{"formula": "ScSrGeH", "sg": "P-6m2, hexagonal", "xc": "PBEsol", "bulk modulus B [GPa]": 54}
{"formula": "Sn2GeSeTe2", "sg": "P-3m1, trigonal", "xc": "PET-MAD-S 1.6 (machine-learned potential)", "bulk modulus B [GPa]": 43}
{"formula": "MgCsF3", "sg": "Pm-3m, cubic", "xc": "r2SCAN", "bulk modulus B [GPa]": 75}
{"formula": "FeAl3", "sg": "Pm-3m, cubic", "xc": "PBE", "remark": "doubtful", "bulk modulus B [GPa]": 130}
{"formula": "SnCdAs2", "sg": "R-3m, rhombohedral", "xc": "revPBE", "bulk modulus B [GPa]": 60}
{"formula": "Al", "sg": "Fm-3m, cubic", "xc": "SevenNet-0 (machine-learned potential)", "bulk modulus B [GPa]": 81, "experiment": "bulk modulus = 70 GPa (approximate)"}
{"formula": "CoPtFe2", "sg": "Pmmm, orthorhombic", "xc": "SevenNet-l3i5 (machine-learned potential)", "bulk modulus B [GPa]": 248}
{"formula": "SnCuAg2", "sg": "Pmm2, orthorhombic", "xc": "LDA", "bulk modulus B [GPa]": 121}
{"formula": "Ni2PdCo2", "sg": "R-3m, rhombohedral", "xc": "EAM (force field)", "bulk modulus B [GPa]": 172}
{"formula": "Mn2Co3Ni3", "sg": "Pmm2", "xc": "MEAM (force field)", "bulk modulus B [GPa]": 185}
{"formula": "δ′-NbN", "xc": "MACE-MPA-0 (machine-learned potential)", "bulk modulus B [GPa]": 351, "experiment": "NbN (hexagonal epsilon, P63/mmc): bulk modulus = 373 GPa (ceramic, 300 K, ultrasonic measurements)"}
{"formula": "NiCo2Pd", "sg": "P4/mmm, tetragonal", "xc": "PET-OMat-S (machine-learned potential)", "bulk modulus B [GPa]": 173}
{"formula": "GaRu3", "sg": "I4/mmm, tetragonal", "xc": "PET-OMat-S (machine-learned potential)", "bulk modulus B [GPa]": 235}
{"formula": "SnMnNP", "sg": "P3m1, trigonal", "xc": "MACE-MPA-0 (machine-learned potential)", "bulk modulus B [GPa]": 56}
{"formula": "CoFeLi2P2", "sg": "P-4m2, tetragonal", "xc": "PET-OMat-S (machine-learned potential)", "bulk modulus B [GPa]": 82}
{"formula": "Ge3Br2I4", "sg": "P-3m1, trigonal", "xc": "LDA", "bulk modulus B [GPa]": 21}
{"formula": "NiPdPt2Si4", "sg": "Pm, monoclinic", "xc": "SevenNet-0 (machine-learned potential)", "bulk modulus B [GPa]": 151}
{"formula": "Nb2Ti3HfN6", "sg": "P4/mmm, tetragonal", "xc": "PET-OMat-S (machine-learned potential)", "bulk modulus B [GPa]": 267}
{"formula": "Pb3S2Se", "sg": "P2/m", "xc": "PET-OMat-S (machine-learned potential)", "bulk modulus B [GPa]": 50}
{"formula": "rutile-type CoF2", "xc": "PET-OMat-S (machine-learned potential)", "bulk modulus B [GPa]": 97, "experiment": "bulk modulus = 108.7 GPa"}
{"formula": "ReMoO6", "sg": "P4/nmm", "xc": "PBE", "bulk modulus B [GPa]": 169}
{"formula": "MgCl2", "sg": "Pnnm, orthorhombic", "xc": "PBEsol", "bulk modulus B [GPa]": 37}
{"formula": "VZrHfN3", "sg": "P-3m1, trigonal", "case": "ordering with P-3m1 symmetry, 33% of pairs unlike", "xc": "PET-MAD-S 1.6 (machine-learned potential)", "bulk modulus B [GPa]": 235}
{"formula": "NiCo3Fe", "sg": "Cm, monoclinic", "xc": "PET-OMat-S (machine-learned potential)", "bulk modulus B [GPa]": 170}